Simulation summary

Cd3 Hg1 Te4 (P-4m2) by PET-OMAD-S (machine-learned potential) => lowest optical phonon at the zone centre (negative if imaginary) 20.26 cm⁻¹
Na2 S3 (Fdd2) by DFT-PBEsol (remark: without LO-TO splitting) => top optical phonon 459 cm-1
Hg1 Mg3 Se4 (Cmmm) by DFT (r2SCAN) (remark: without LO-TO splitting) => top optical phonon 298 cm-1
Cd1 Ge2 Pd1 Y1 (F222) by optPBE-vdW => density of states within about 0.4 eV of the Fermi level 0.291 states/eV per atom
Cs1 H5 K3 Na1 (Cm) by DFT (r2SCAN) (remark: doubtful) => hole mass (harmonic mean over directions) 2.467 m_e
Nb5 Pt2 Ta3 (Amm2), applied [010]–[100] shear of +1.2% by DFT-PBEsol (remark: without LO-TO splitting) => top optical phonon 232 cm-1
Rb3ClBr2 (P-3m1) by hybrid DFT (HSE06) => density 3.086 g/cm³, mean distance to the nearest neighbour 3.418 Å, lattice constant a 4.854 Å, lattice constant c 11.91 Å, mean distance from the Rb site to its 6 nearest neighbours 3.435 Å
As2 Ga6 In1 P5 (R3m), -1.5% strain applied along the [11-20] axis by DFT (r2SCAN) => lowest optical phonon at the zone centre (negative if imaginary) 35.80 cm⁻¹
TiNbMoAl5 (P4/mmm) by DFT-PBEsol => elastic constant C33 207.1 GPa, elastic constant C44 92.24 GPa, Poisson's ratio (Hill average) 0.294
Zn7S2Se2Te3 (R3m) by PET-OMat-S (machine-learned potential) => lowest optical phonon at the zone centre (negative if imaginary) 24.69 cm⁻¹, mean lattice thermal conductivity at 300 K 6.019 W/(m K), lattice thermal conductivity across the c axis at 300 K 6.297 W/(m K), lattice thermal conductivity along the c axis at 300 K 5.462 W/(m K), mean lattice thermal conductivity at 300 K with a single isotope of each element 6.164 W/(m K)
C1 S3 Sc4 (Cmmm) by hybrid DFT (HSE06) => elastic Debye temperature 622.9 K
As1 Pd2 Sb1 Sr2 (C2/m) by vdW-DF2 => energy of formation -0.9 eV/atom
In3Al2Sb2As3 (R3m), +2% uniaxial strain along [1-100] by r²SCAN+D3(BJ)-ATM => volume 29 Å³/atom
Ga3 In1 P1 Sb3 (P3m1), -1% strain applied along the [1-100] axis by mBEEF => theoretical band gap 0.0 eV
Al6 N5 P1 (P31m) by DFT-PBEsol => bulk modulus 172 GPa
As1 Ca2 Ni3 (R-3m) by DFT (r2SCAN) (remark: without LO-TO splitting) => top optical phonon 237 cm-1
As1 Ta1 (P-62m) by SG4 => volume 20 Å³/atom
CaZnBr2 (R-3m) by hybrid DFT (HSE06) (remark: without LO-TO splitting) => top optical phonon 235 cm-1
Cl1 I1 Pb1 (P3m1), lattice parameters set to CaClI values by rVV10 => theoretical smallest direct gap 2.304 eV
Mo1 N1 (P63/mmc), biaxially strained by +2.4% in the (10-10) plane by DFT-PBEsol => volume 10 Å³/atom; vs experiment: unstrained Mo1 N1 (P63mc): volume = 10.01 Å³/atom (diffraction)
As8 Hf5 Zr1 (I-4) by DFT (r2SCAN) => density 9.824 g/cm³, mean distance to the nearest neighbour 2.752 Å, lattice constant a 8.121 Å, lattice constant c 8.114 Å, mean distance from Hf to its 8 nearest neighbours 2.808 Å, mean distance from Zr to its 8 nearest neighbours 2.823 Å
Au1 Cd1 Na1 S2 Se2 Si1 (P1) by r²SCAN+D3(BJ) => energy of formation -0.7 eV/atom
Au1 Pb1 Sb1 (F-43m) by DFT-PBEsol => volume 27 Å³/atom
Li2 O1 (Fm-3m), (110) biaxial strain, ε∥ = +2.4%, ε⊥ = 0 by HSE06+BSE => binding energy of the lowest direct exciton 0.923 eV, energy of the lowest bright exciton 5.835 eV, refractive index at 589 nm with excitons 1.822; vs experiment: unstrained Li2 O1 (Fm-3m): refractive index = 1.644 (at 589 nm, handbook value)
Ga1 La1 Pd1 Sn1 (R3m) by DFT (r2SCAN) => volume 23 Å³/atom
cubic double perovskite Ba2ErTaO6 by DFT (r2SCAN) => volume 15 Å³/atom
Mo1 N1 V1 (P3m1), lattice parameters set to TiVN values by DFT (r2SCAN) => phonon-limited resistivity at 300 K 26 μΩ cm
As1 Ga8 P7 (R3m), lattice parameters set to Al8P7As values by r²SCAN+D4 => theoretical smallest direct gap 1.676 eV
Ba1 O2 Zn1 (Cmcm) by DFT-PBEsol => static permittivity 19
Al2 Ru1 Ti1 (F-43m), at a pressure of 4 GPa by B1WC (remark: without LO-TO splitting) => top optical phonon 403 cm-1
Ag3 Li1 S1 Se3 Ti1 (R3m) by DD-RSH-CAM => theoretical band gap 2.8 eV
C1 Sb1 Zr2 (P63/mmc) by SevenNet-l3i5 (machine-learned potential) => volume 18 Å³/atom